Computed values

cubic Pd1 Pt1 Si1 [F-43m, no. 216] (uniaxial strain ε = +1.5% along [001]) was studied in DFT (r2SCAN), where its volume per atom equals 15.3 Å3/atom. tetragonal Ag1 In1 La2 Sb4 [P-4m2, no. 115] (at p = 1.5 GPa) was studied in DFT (PBEsol), where its D(E) averaged from about 0.2 eV below to about 0.2 eV above E_F equals 0.454 states/eV per atom. cubic Al1 In1 Pt1 [F-43m, no. 216] (biaxially strained by +2.4% in the (001) plane) was studied in PET-OMat-S (machine-learned potential) (remark: without LO-TO splitting), where its highest Γ-point phonon frequency equals 218 1/cm. Within LAK, rock-salt HfN [Fm-3m] is found to have a volume per atom of 11.7 Å3/atom. Experimentally, it has a volume of 11.53 Å³/atom (diffraction).